DFT results

| Formula | Symmetry | Case | Theory | Remark | Result | observed |
|---|---|---|---|---|---|---|
| orthorhombic TaNi$_{3}$ | - | (001) face, 4.5 Å thick film | r2SCAN | - | vacuum work function 4.43 eV | - |
| TaNbN$_{2}$ | No. 187 | B$_{\mathrm{i}}^{×}$, 36 atoms per supercell | PBEsol | - | maximum host-atom displacement 0.076 Å | - |
| IrPtO$_{4}$ | No. 65 | (100) face, 12.9 Å thick film | PBE | - | average distance from each atom to its closest neighbor 1.989 Å; film thickness t from the outermost nuclear positions 12.24 Å; shortest interatomic contact 1.971 Å | - |
| AlBAs$_{2}$ | No. 160 | Ge$_{\mathrm{B}}$, substitution level 1/7 | PET-OMAD-S (machine-learned potential) | - | substitution energy -0.61 eV | - |
| SnSiO$_{4}$ | No. 65 | - | LDA | - | V/N 9.6 Å³/atom | - |
| T2-MgAl$_{2}$C$_{2}$ | - | Pb$_{\mathrm{Al}}$, substitution level 1/12 | PBE | doubtful: it includes the strain energy of another functional's geometry | substitution energy 5.42 eV | - |
| NbMoRu6 | P4/mmm | neutral Nb vacancy, under +2% of biaxial strain in the (001) plane, 32-atom cell | LAK | - | D(E) averaged from about 0.4 eV below to about 0.4 eV above E$_{F}$ 1.129 states/eV per atom | - |
| Pt$_{3}$Zn | - | slab cut parallel to the (111) plane, ~9 Å thick, outermost Zn replaced by Al | PBE | - | vacuum work function 5.18 eV | - |
| α-germanium monosulfide | - | 2D sheet, 3 layers thick | revPBE | - | CBM depth below vacuum 3.35 eV | GeS (Pnma): electron affinity 4.11 eV (photoemission ionisation energy minus band gap) |
| SnGeSe4 | P2/m | sheet, 1 layer | optB86b-vdW | doubtful: it includes the strain energy of another functional's geometry | ΔH$_{f}$ -0.14 eV atom⁻¹ | - |
| BiSbS3 | Cm | Hf substituting for Bi (3-fold site), 1 in 6 | PBE+D3(BJ) | - | a 14.41 Å; cell length b 3.881 Å; unit-cell parameter c 8.554 Å; average distance from the dopant site to its 3 nearest neighbors 2.443 Å; volume change per atom -1.557 % | - |
| TaNbBi$_{2}$ | No. 44 | - | PET-OMat-S (machine-learned potential) | - | V/N 23.3 Å³/atom | - |
| defect chalcopyrite CdAl2Te4 | I-4 | - | PBE | - | calculated widest DOS gap near the Fermi level E$_{F}$ 1.621 eV; calculated energy gap between occupied and unoccupied states 1.621 eV | - |
| iron tetraboride | No. 58 | - | PBE | doubtful | D(E) averaged from about 0.4 eV below to about 0.4 eV above E$_{F}$ 0.324 states/eV per atom | - |
| ReCoSi$_{2}$ | No. 4 | (001) face, 4.7 Å thick film | PBEsol | - | vacuum work function 4.56 eV | - |
| Au$_{2}$AgSn | No. 187 | (11-20) face, 4.2 Å thick film | optB88-vdW | - | vacuum work function 4.52 eV | - |
| Ge3Sn3N8 | R-3m | - | PBE | - | Debye temperature from elastic wave velocities 577.3 K | - |
| MgBi | No. 187 | (11-20) face, 9.1 Å thick film | PBEsol | - | average distance from each atom to its closest neighbor 3.007 Å; film thickness t from the outermost nuclear positions 6.798 Å; shortest interatomic contact 2.957 Å | - |
| Te2GeO6 | P21/c | P substituting for O (site 2 of 3), 1 in 24 | r2SCAN | - | net μ$_{spin}$ per cell 1 μB; largest local magnetic moment (spin contribution) 0.404 μB | - |
| silicon | No. 206 | H$_{\mathrm{i}}^{×}$, 32 atoms per supercell | PBE | - | maximum host-atom displacement 0.106 Å | - |
| molybdenum sulfide selenide | No. 164 | 2D sheet, thickness 1 layer | PET-MAD-S 1.6+D3(BJ) (machine-learned potential) | - | cleavage energy 0.43 J/m² | - |
| corundum-type indium oxide | - | Sn$_{\mathrm{In}}$, 12.5% Sn substitution | PBEsol | - | a 5.532 Å; unit-cell parameter c 14.56 Å; average distance from the dopant site to its 6 nearest neighbors 2.126 Å; volume change per atom 1.180 % | - |
| RuNiSi$_{2}$ | No. 4 | (001) face, 13.7 Å thick film | PBEsol | - | average distance from each atom to its closest neighbor 2.359 Å; film thickness t from the outermost nuclear positions 12.10 Å; shortest interatomic contact 2.329 Å | - |
| Li2AlGa2As | P3m1 | - | SevenNet-l3i5 (machine-learned potential) | - | V/N 18.2 Å³/atom | - |